At the BEEF-vdW level, HgSbAs (P3m1, #156) shows a near-Fermi-level density of states (DOS, window half-width ≈ 0.2 eV) of 0.266 states/eV per atom and an average v_F of 7.733 10⁵ m/s.

According to DFT-PBEsol, Hf5Mn4Fe (P4/mmm) has a near-Fermi-level density of states (DOS, window half-width ≈ 0.2 eV) of 1.045 states/eV per atom, a near-E_F spin polarization of -60.62 %, a VRH shear modulus G of 72.41 GPa, a modulus of elasticity (Hill average) of 190.3 GPa, an elastic tensor component C11 of 306.1 GPa and an elastic tensor component C12 of 105.2 GPa.

At the DFT (LDA) level, PtU (R-3m, #166) shows a near-Fermi-level density of states (DOS, window half-width ≈ 0.2 eV) of 2.418 states/eV per atom, an average v_F of 2.079 10⁵ m/s and a highest spin magnetic moment among all atomic sites of 0.000 μB.

According to DFT-PBEsol, AuV(100) surface (P21/m, #11) (5.5 Å film) has a near-Fermi-level density of states (DOS, window half-width ≈ 0.2 eV) of 0.878 states/eV per atom.

At the DFT-PBEsol level, the (10-11) surface of Ag2Cu2In (R-3m) (5.0 Å film) shows a near-Fermi-level density of states (DOS, window half-width ≈ 0.2 eV) of 0.327 states/eV per atom.

According to DFT-r2SCAN, the (110) surface of VIr3In2 (P4/mmm) (6.2 Å film) has a near-Fermi-level density of states (DOS, window half-width ≈ 0.2 eV) of 0.910 states/eV per atom.

According to GAM, TiTaNbRh (F-43m) has a near-Fermi-level density of states (DOS, window half-width ≈ 0.2 eV) of 1.022 states/eV per atom and an average v_F of 2.683 10⁵ m/s.

According to DFT-PBEsol, AgTi3Te6(11-20) surface (R-3, #148) (13.1 Å film) has a near-Fermi-level density of states (DOS, window half-width ≈ 0.2 eV) of 0.530 states/eV per atom.

At the DFT-r2SCAN level, a (010) surface slab of Ir2CaB2 (about 9 Å thick, with Mg for the outermost Ca) shows a near-Fermi-level density of states (DOS, window half-width ≈ 0.2 eV) of 0.339 states/eV per atom.

At the DFT-PBEsol level, a (001) surface slab of LaBa2O3 (about 12 Å thick (on the ordered crystal's own axes), with Ca for the outermost Ba) shows a near-Fermi-level density of states (DOS, window half-width ≈ 0.2 eV) of 0.358 states/eV per atom.

At the DFT-r2SCAN level, Bi2AuCa(100) surface (I4/mmm, #139) (4.7 Å film) shows a near-Fermi-level density of states (DOS, window half-width ≈ 0.2 eV) of 0.316 states/eV per atom.

According to HSE06+D3(BJ), a freestanding sheet of ScTeSe4 (C2/m, #12) (2 layers) has a near-Fermi-level density of states (DOS, window half-width ≈ 0.2 eV) of 0.393 states/eV per atom.

At the r2SCAN+SOC level, Nb4N5(110) surface (I4/m, #87) (19.3 Å film) shows a near-Fermi-level density of states (DOS, window half-width ≈ 0.2 eV) of 0.195 states/eV per atom.

According to TM, Hf2ScSi2(100) surface (P4/mbm, #127) (10.5 Å film) has a near-Fermi-level density of states (DOS, window half-width ≈ 0.2 eV) of 1.055 states/eV per atom.

At the DFT-PBEsol level, IrFe5(100) surface (Cmmm, #65) (4.0 Å film) shows a near-Fermi-level density of states (DOS, window half-width ≈ 0.2 eV) of 1.106 states/eV per atom, a near-E_F spin polarization of -17.82 % and a highest spin magnetic moment among all atomic sites of 2.824 μB.

According to DFT-HSE06, the (10-10) surface of BaRh2Zn (R-3m) (7.7 Å film) has a near-Fermi-level density of states (DOS, window half-width ≈ 0.2 eV) of 0.341 states/eV per atom.

At the DFT-PBEsol level, RuThSi3(100) surface (I4mm, #107) (6.3 Å film) shows a near-Fermi-level density of states (DOS, window half-width ≈ 0.2 eV) of 0.441 states/eV per atom.

According to HSE03, CrSc2C2(001) surface (C2/m, #12) (11.0 Å film) has a near-Fermi-level density of states (DOS, window half-width ≈ 0.2 eV) of 0.491 states/eV per atom.

At the DFT-r2SCAN level, a (0001) surface slab of Zn6CuZr2 (about 11 Å thick (on the ordered crystal's own axes), with Hg for the outermost Zn) shows a near-Fermi-level density of states (DOS, window half-width ≈ 0.2 eV) of 0.662 states/eV per atom.

At the optB88-vdW level, Rh3MnSc2 (Cmmm, #65) shows a near-Fermi-level density of states (DOS, window half-width ≈ 0.2 eV) of 0.345 states/eV per atom, a near-E_F spin polarization of 27.89 % and a highest spin magnetic moment among all atomic sites of 3.658 μB.

According to DFT (LDA), Zn3TiSc2 (P4/mmm, #123) has a near-Fermi-level density of states (DOS, window half-width ≈ 0.2 eV) of 1.019 states/eV per atom.

According to DFT-r2SCAN, Co4Mn (I4/m, #87) has a near-Fermi-level density of states (DOS, window half-width ≈ 0.2 eV) of 0.673 states/eV per atom, a near-E_F spin polarization of -57.74 % and a highest spin magnetic moment among all atomic sites of 3.490 μB.

According to DFT-PBEsol, the (11-20) surface of FePt2Ni2 (R3m) (6.6 Å film) has a near-Fermi-level density of states (DOS, window half-width ≈ 0.2 eV) of 1.330 states/eV per atom, a near-E_F spin polarization of -54.42 % and a highest spin magnetic moment among all atomic sites of 3.050 μB.

According to TM, Cu6Ag(11-20) surface (R-3, #148) (3.4 Å film) has a near-Fermi-level density of states (DOS, window half-width ≈ 0.2 eV) of 0.309 states/eV per atom.

According to WC, NaCl-type plutonium antimonide has a near-Fermi-level density of states (DOS, window half-width ≈ 0.2 eV) of 4.248 states/eV per atom, an average v_F of 0.663 10⁵ m/s, a near-E_F spin polarization of 97.07 % and a highest spin magnetic moment among all atomic sites of 4.868 μB. Experimentally, it has an ordered moment of 0.75 μB (for Pu, at a low temperature, by neutron diffraction, on a single crystal).

According to DFT (LDA), GaAlAs2 (P-3m1) has a near-Fermi-level density of states (DOS, window half-width ≈ 0.2 eV) of 0.382 states/eV per atom and an average v_F of 7.130 10⁵ m/s.

According to DFT-r2SCAN, a (10-10) surface slab of CoTiGe (about 10 Å thick (on the ordered crystal's own axes)) has a near-Fermi-level density of states (DOS, window half-width ≈ 0.2 eV) of 1.005 states/eV per atom.

At the MS-PBEl level, a (010) surface slab of AgPd5Ca6 (about 15 Å thick ({110} on the underlying cubic axes), with La for the outermost Ca) shows a near-Fermi-level density of states (DOS, window half-width ≈ 0.2 eV) of 0.598 states/eV per atom.

According to DFT-r2SCAN, the (100) surface of Y2IrNi (P21/m) (5.2 Å film) has a near-Fermi-level density of states (DOS, window half-width ≈ 0.2 eV) of 0.651 states/eV per atom.

At the DFT-PBEsol level, a (100) film of La2Ru2Ga2C (about 13 Å thick (on the ordered crystal's own axes)) shows a near-Fermi-level density of states (DOS, window half-width ≈ 0.2 eV) of 0.636 states/eV per atom.

According to DFT-PBEsol, WTaSi (Ima2, #46) has a near-Fermi-level density of states (DOS, window half-width ≈ 0.2 eV) of 0.722 states/eV per atom.

According to DFT-PBEsol, the (110) surface of VPt4 (I4/m) (8.7 Å film) has a near-Fermi-level density of states (DOS, window half-width ≈ 0.2 eV) of 1.161 states/eV per atom.